Simulation summary

- CrRuFeGa (space group F-43m): PBEsol a 5.797 angstrom, ρ_calc 9.502 g/cm³, mean NN distance 2.510 angstrom, average distance from Ga to its 8 nearest neighbors 2.510 angstrom
- NbCo4Cu (space group F-43m, No. 216): r2SCAN a 6.627 angstrom, ρ_calc 8.950 g/cm³, mean NN distance 2.477 angstrom, average distance from Nb to its 16 nearest neighbors 2.778 angstrom
- ScAuCd (space group P4/mmm, No. 123): r2SCAN a 3.587 angstrom, c-axis lattice parameter 9.152 angstrom, ρ_calc 9.996 g/cm³, mean NN distance 2.948 angstrom, average distance from Sc to its 10 nearest neighbors 2.983 angstrom
- Sc2Al (space group P63/mmc, No. 194): r2SCAN a 4.891 angstrom, c-axis lattice parameter 6.168 angstrom, ρ_calc 3.037 g/cm³, mean NN distance 2.911 angstrom, average distance from Sc to its 11 nearest neighbors 3.140 angstrom [observed: a = 4.888, c = 6.166 Å (Ni2In type, powder, X-ray diffraction)]
- Ta2NbMo3 (space group C2/m, No. 12): r2SCAN a 10.22 angstrom, lattice constant b 3.211 angstrom, c-axis lattice parameter 6.485 angstrom, ρ_calc 12.28 g/cm³, mean NN distance 2.752 angstrom, ∠(a, c) of the conventional cell 109.4 degrees
- ZrSiO4 (space group I41/amd, No. 141): HSE06 a 6.616 angstrom, c-axis lattice parameter 5.973 angstrom, ρ_calc 4.657 g/cm³, mean NN distance 1.708 angstrom, average distance from Zr to its 8 nearest neighbors 2.200 angstrom [observed: a = 6.633, c = 5.986 Å (diffraction), density = 4.7 g/cm³ (α)]
- InGa3P2As2 (space group P-4m2, No. 115): r2SCAN a 3.996 angstrom, c-axis lattice parameter 11.40 angstrom, ρ_calc 4.886 g/cm³, mean NN distance 2.432 angstrom, average distance from P to its 4 nearest neighbors 2.395 angstrom
- D0a TiCu3: r2SCAN a 4.276 angstrom, lattice constant b 5.390 angstrom, c-axis lattice parameter 4.390 angstrom, ρ_calc 7.828 g/cm³, mean NN distance 2.518 angstrom, average distance from Cu to its 12 nearest neighbors 2.615 angstrom
- CoPdPt6Ge4 (space group Pm, No. 6): PBEsol a 5.839 angstrom, lattice constant b 3.953 angstrom, c-axis lattice parameter 7.657 angstrom, ρ_calc 15.28 g/cm³, mean NN distance 2.461 angstrom, ∠(a, c) of the conventional cell 90.71 degrees
- BaAuSn (space group Pnma): r2SCAN a 8.367 angstrom, lattice constant b 5.019 angstrom, c-axis lattice parameter 8.244 angstrom, ρ_calc 8.692 g/cm³, mean NN distance 3.063 angstrom, average distance from Sn to its 4 nearest neighbors 2.937 angstrom
- Sr3NBi (space group P63/mmc, No. 194): r2SCAN a 7.335 angstrom, c-axis lattice parameter 6.385 angstrom, ρ_calc 5.424 g/cm³, mean NN distance 2.754 angstrom, average distance from Sr to its 2 nearest neighbors 2.524 angstrom
- TaPt2 (space group Cmcm): r2SCAN a 8.447 angstrom, lattice constant b 4.813 angstrom, c-axis lattice parameter 4.770 angstrom, ρ_calc 19.56 g/cm³, mean NN distance 2.720 angstrom, average distance from Pt to its 12 nearest neighbors 2.861 angstrom [observed: a = 8.403, b = 4.785, c = 4.744 Å (diffraction, on the paper's own axes)]
- LiNbRuPb (space group F-43m): HSE06 a 6.350 angstrom, ρ_calc 10.59 g/cm³, mean NN distance 2.750 angstrom, average distance from Ru to its 8 nearest neighbors 2.750 angstrom
- ScNiAl2 (space group Cmcm): r2SCAN a 3.987 angstrom, lattice constant b 9.516 angstrom, c-axis lattice parameter 6.652 angstrom, ρ_calc 4.148 g/cm³, mean NN distance 2.467 angstrom, average distance from Sc to its 13 nearest neighbors 2.986 angstrom
- VSe2H, sheet, two layers, turned 180°, Se over H: HSE06+D3 a 3.205 angstrom, thickness d from the bottommost to the topmost atom 10.15 angstrom, center-to-center interlayer distance 6.822 angstrom
- FeCo3Al2 (space group P4/mmm): PBEsol a 2.824 angstrom, c-axis lattice parameter 8.438 angstrom, ρ_calc 7.072 g/cm³, mean NN distance 2.429 angstrom, average distance from Fe to its 8 nearest neighbors 2.409 angstrom
- Mo2IrPt5 (space group Amm2, No. 38): r2SCAN a 4.586 angstrom, lattice constant b 5.500 angstrom, c-axis lattice parameter 9.616 angstrom, ρ_calc 18.62 g/cm³, mean NN distance 2.706 angstrom, average distance from Mo to its 12 nearest neighbors 2.767 angstrom
- AlS (space group I4/mmm): HSE06 a 3.629 angstrom, c-axis lattice parameter 10.47 angstrom, ρ_calc 2.845 g/cm³, mean NN distance 2.332 angstrom, average distance from S to its 5 nearest neighbors 2.536 angstrom
- BaSnN2 (space group I-42d, No. 122): HSE06 a 6.088 angstrom, c-axis lattice parameter 7.948 angstrom, ρ_calc 6.404 g/cm³, mean NN distance 2.239 angstrom, average distance from Ba to its 4 nearest neighbors 2.739 angstrom
- Zr3SiC (space group Cmcm): r2SCAN a 3.494 angstrom, lattice constant b 11.21 angstrom, c-axis lattice parameter 8.821 angstrom, ρ_calc 6.035 g/cm³, mean NN distance 2.403 angstrom, average distance from C to its 6 nearest neighbors 2.317 angstrom
- CdInSbSe (space group R3m, No. 160): r2SCAN a 4.518 angstrom, c-axis lattice parameter 21.88 angstrom, ρ_calc 5.513 g/cm³, mean NN distance 2.712 angstrom, average distance from Sb to its 4 nearest neighbors 2.786 angstrom
- Cr4Ga (space group I4/m): r2SCAN a 6.377 angstrom, c-axis lattice parameter 2.880 angstrom, ρ_calc 7.875 g/cm³, mean NN distance 2.443 angstrom, average distance from Ga to its 14 nearest neighbors 2.660 angstrom
- Ag2ZnCdInGa (space group Pm, No. 6), 1 + 1 superlattice: r2SCAN (remark: doubtful: the k-mesh, or the interpolation on it, may be too coarse) a 5.665 angstrom, lattice constant b 2.982 angstrom, c-axis lattice parameter 6.737 angstrom
- Ag2BrI, free-standing 2D crystal, two layers, turned 180°, I over a hollow: r2SCAN+D3(BJ) a 4.384 angstrom, mean NN distance 2.774 angstrom, thickness d from the bottommost to the topmost atom 11.16 angstrom, center-to-center interlayer distance 7.101 angstrom
- Ti3Nb (space group Pmmn, No. 59): r2SCAN a 4.714 angstrom, lattice constant b 5.623 angstrom, c-axis lattice parameter 5.261 angstrom, ρ_calc 5.632 g/cm³, mean NN distance 2.760 angstrom, average distance from Nb to its 12 nearest neighbors 2.925 angstrom
- Ti4IrCu (space group P4/mmm, No. 123): r2SCAN a 3.013 angstrom, c-axis lattice parameter 10.14 angstrom, ρ_calc 8.070 g/cm³, mean NN distance 2.685 angstrom, average distance from Ti to its 14 nearest neighbors 2.904 angstrom
- Co2NiCuAl4 (space group Pmm2, No. 25): PBEsol a 2.833 angstrom, lattice constant b 4.063 angstrom, c-axis lattice parameter 8.165 angstrom, ρ_calc 6.150 g/cm³, mean NN distance 2.455 angstrom, average distance from Al to its 8 nearest neighbors 2.481 angstrom
- PbSnSe2, sheet, two layers, turned 180°, Pb over Se: r2SCAN+rVV10 a 4.045 angstrom, mean NN distance 2.785 angstrom, thickness d from the bottommost to the topmost atom 14.62 angstrom, center-to-center interlayer distance 9.101 angstrom
- Mo2RhCu5 (space group Amm2, No. 38): r2SCAN a 4.248 angstrom, lattice constant b 5.306 angstrom, c-axis lattice parameter 9.180 angstrom, ρ_calc 9.831 g/cm³, mean NN distance 2.546 angstrom, average distance from Mo to its 12 nearest neighbors 2.644 angstrom
- SrH2S2, free-standing 2D crystal, two layers, parallel, H over S: HSE06+D3 a 4.649 angstrom, thickness d from the bottommost to the topmost atom 11.38 angstrom, center-to-center interlayer distance 5.989 angstrom
- Cs3RbSn4Bi4 (space group Cm, No. 8): r2SCAN a 29.42 angstrom, lattice constant b 4.618 angstrom, c-axis lattice parameter 7.961 angstrom, ρ_calc 5.725 g/cm³, mean NN distance 3.291 angstrom, ∠(a, c) of the conventional cell 105.7 degrees
- RuO2 (space group Pa-3): r2SCAN a 4.844 angstrom, ρ_calc 7.777 g/cm³, mean NN distance 1.983 angstrom, average distance from Ru to its 6 nearest neighbors 1.983 angstrom [observed: a = 4.859 Å (time-of-flight neutron powder diffraction); RuO2 (rutile, P42/mnm): density = 7.1 g/cm³]